Computed values

[SCAN] cubic ScCu₅ [F-43m]: density of states N(E) averaged over approximately EF ± 0.2 eV = 0.582 states/eV per atom
[r2SCAN] L10 FePt [P4/mmm], pressure: 6 GPa: density of states N(E) averaged over approximately EF ± 0.2 eV = 0.590 states/eV per atom, mean Fermi velocity ⟨vF⟩ = 5.575 10⁵ m/s, spin polarisation near the Fermi level = -54.53 %, maximum site-projected spin moment = 3.263 μ_B [experimental value: FePt (P4/mmm): ordered moment = 2.8 μB (for Fe, by neutron diffraction, on a bulk sample)]
[r2SCAN] tetragonal Zr₂TaIr [P4₂/mmc]: density of states N(E) averaged over approximately EF ± 0.2 eV = 0.884 states/eV per atom
[HSE03+SOC] SnSTe [P63mc]: density of states N(E) averaged over approximately EF ± 0.2 eV = 0.165 states/eV per atom
[LDA] cubic ScNi₄Cu [F-43m]: density of states N(E) averaged over approximately EF ± 0.2 eV = 0.993 states/eV per atom
[vdW-DF] tetragonal Au₂HgPbTe₄ [I-42m]: density of states N(E) averaged over approximately EF ± 0.2 eV = 0.536 states/eV per atom
[r2SCAN] tetragonal SbTe [I4/mmm]: density of states N(E) averaged over approximately EF ± 0.2 eV = 0.348 states/eV per atom, mean Fermi velocity ⟨vF⟩ = 12.37 10⁵ m/s
[r²SCAN-L] rhombohedral Lu₂RhNi₃ [R-3m]: density of states N(E) averaged over approximately EF ± 0.2 eV = 0.898 states/eV per atom
[HSE06] tetragonal Ta₂Si [I4/mcm], uniaxial [100] strain of -1.2%: density of states N(E) averaged over approximately EF ± 0.2 eV = 0.378 states/eV per atom, E_strain = 1.925 meV per atom, uniaxial stress (+ tensile, − compressive) = -2.965 GPa
[HSE06] orthorhombic NiCd [Pnma]: density of states N(E) averaged over approximately EF ± 0.2 eV = 0.416 states/eV per atom
[LAK] Heusler FeCo₂Ge [Fm-3m]: density of states N(E) averaged over approximately EF ± 0.2 eV = 0.146 states/eV per atom, spin polarisation near the Fermi level = 99.53 %, maximum site-projected spin moment = 3.131 μ_B
[r2SCAN] tetragonal YNi₂B₂C [I4/mmm]: density of states N(E) averaged over approximately EF ± 0.2 eV = 0.494 states/eV per atom, ħω_p (directional average) = 4.748 eV, in-plane Drude plasma frequency = 4.879 eV, bare c-axis plasma frequency ωp,c = 4.474 eV, orientationally averaged ρλ figure of merit = 9.582 10⁻¹⁶ Ω m², ρ0λ within the basal plane = 9.102 10⁻¹⁶ Ω m² [experimental value: plasma energy = 4.25 eV (by reflectance and electron energy loss), plasma energy = 4.25 eV (reflectance and EELS)]
[PBEsol] AlB3P2Sb2 [Cmm2]: density of states N(E) averaged over approximately EF ± 0.2 eV = 0.051 states/eV per atom, Hill shear modulus = 67.76 GPa, Young's modulus (Voigt–Reuss–Hill average) = 167.0 GPa, Hill-averaged Poisson ratio = 0.233, calculated Vickers hardness (empirical relation) = 10.23 GPa, vL (polycrystal) = 6.556 km s⁻¹
[r²SCAN-L] tetragonal WRu₂Ni [P4/mmm], uniaxial [001] strain of +2%: density of states N(E) averaged over approximately EF ± 0.2 eV = 0.641 states/eV per atom, mean Fermi velocity ⟨vF⟩ = 4.296 10⁵ m/s, E_strain = 3.486 meV per atom, uniaxial stress (+ tensile, − compressive) = 4.527 GPa
[LDA] tetragonal Ti₃Mn₂Fe [P4/mmm]: density of states N(E) averaged over approximately EF ± 0.2 eV = 0.901 states/eV per atom, maximum site-projected spin moment = 0.000 μ_B
[rVV10] tetragonal CuAu₂AsS₄ [I-42m]: density of states N(E) averaged over approximately EF ± 0.2 eV = 0.205 states/eV per atom
[optB86b-vdW] tetragonal WRuPtNi [I-4m2]: density of states N(E) averaged over approximately EF ± 0.2 eV = 0.932 states/eV per atom, mean Fermi velocity ⟨vF⟩ = 3.165 10⁵ m/s
[BEEF-vdW] orthorhombic TiMoC [Pmn2₁]: density of states N(E) averaged over approximately EF ± 0.2 eV = 0.397 states/eV per atom
[rVV10] HfPbSe3Te [P3m1], +2.4% biaxial strain in the (0001) plane: density of states N(E) averaged over approximately EF ± 0.2 eV = 0.322 states/eV per atom, E_strain = 8.265 meV per atom, average in-plane stress (tensile positive) = 1.871 GPa
[PBEsol] monoclinic NiCo₅ [P2/m]: density of states N(E) averaged over approximately EF ± 0.2 eV = 1.081 states/eV per atom, spin polarisation near the Fermi level = -71.51 %, Hill shear modulus = 114.1 GPa, Young's modulus (Voigt–Reuss–Hill average) = 295.8 GPa, maximum site-projected spin moment = 1.679 μ_B, Hill-averaged Poisson ratio = 0.296
[r2SCAN] orthorhombic Zr₂HfN₃ [Immm], constrained to the Zr₂NbN₃ lattice: density of states N(E) averaged over approximately EF ± 0.2 eV = 0.305 states/eV per atom, ħω_p (directional average) = 8.337 eV, orientationally averaged ρλ figure of merit = 7.244 10⁻¹⁶ Ω m²
[optB88-vdW] tetragonal Hf₂ZrRh [P4/mmm], uniaxial [110] strain of -1.6%: density of states N(E) averaged over approximately EF ± 0.2 eV = 0.927 states/eV per atom, mean Fermi velocity ⟨vF⟩ = 3.498 10⁵ m/s, E_strain = 1.949 meV per atom, uniaxial stress (+ tensile, − compressive) = -1.957 GPa
[HSE06] monoclinic In₃BN₂P₂ [Pm]: density of states N(E) averaged over approximately EF ± 0.2 eV = 0.035 states/eV per atom
[PBEsol] WTi3CN [Amm2]: density of states N(E) averaged over approximately EF ± 0.2 eV = 0.514 states/eV per atom